SevenNet-0 (machine-learned potential) predicts that Zn2SSe (R3m) (+1.6% uniaxial strain along [0001]) has a strain-induced change in total energy of 1.587 meV per atom and a uniaxial stress σ (positive in tension) of 1.452 GPa.

DFT (LDA) gives AlCoMnNb (F$\bar{4}$3m) a volume per atom of 12.4 A^3/atom.

DFT-PBE gives AsSiW (P4/nmm) a volume per atom of 15.7 A^3/atom.

r2SCAN+rVV10 gives CdPbSSe (R3m) (+1.5% biaxial strain parallel to (0001)) a harmonic mean of the directional hole effective masses of 0.548 mₑ, a strain-induced change in total energy of 3.320 meV per atom and an average of the two in-plane principal stresses (tension taken as positive) of 1.549 GPa.

DFT-PBEsol predicts that β-zinc metaphosphate (ε_[100] = -1%, uniaxial) has an average electron effective mass of 0.51 mₑ.

DFT-PBE predicts that L10 iron palladium (spin polarisation off) has an electronic DOS in a window of about ±0.4 eV centered on the Fermi energy of 2.329 states/eV per atom and a total energy with respect to the ferromagnetically initialised solution of 873.3 meV per Fe atom.

MACE-MPA-0+D3(BJ) (machine-learned potential) predicts that Ta$_{2}$O$_{5}$ (tantalum pentoxide) (Pbam) (remark: doubtful: it relaxed to a cell whose proportions differ from the given one's by over 8%) has a volume per atom of 16.6 A^3/atom. Measurements on Ta2O5 (Pmmm) find a volume of 12.73 Å³/atom (diffraction).

DFT-r2SCAN predicts that Ta2Zr4CN5 (P3m1) has a theoretical density of 9.223 g/cm3, a ⟨d$_{NN}$⟩ of 2.274 Å, an a-axis lattice constant of 3.137 Å, a lattice parameter c of 17.09 Å and a mean distance between the zirconium site and the 6 closest atoms of 2.338 Å.

PBE+D4 gives wurtzite AlN (P63mc) (+0.75% biaxial strain in the (0001) plane) a strain-induced change in total energy of 1.642 meV per atom and an average of the two in-plane principal stresses (tension taken as positive) of 3.322 GPa.

GFN1-xTB (tight binding) gives CoNi$_{4}$Si$_{10}$ (R$\bar{3}$m) (ε_[0001] = +1.5%, uniaxial) a volume per atom of 14.7 A^3/atom.

GLLB-SC gives RbLiTa2O6 (R32) (at 20 GPa) an average electron effective mass of 0.61 mₑ.

DFT-PBEsol gives gamma-CuTi-type AgTi (ε_[100] = +0.75%, uniaxial) an electronic DOS in a window of about ±0.2 eV centered on the Fermi energy of 0.445 states/eV per atom, a Fermi velocity averaged over the Fermi surface of 4.112 10⁵ m/s, a strain-induced change in total energy of 0.330 meV per atom and a uniaxial stress σ (positive in tension) of 1.147 GPa.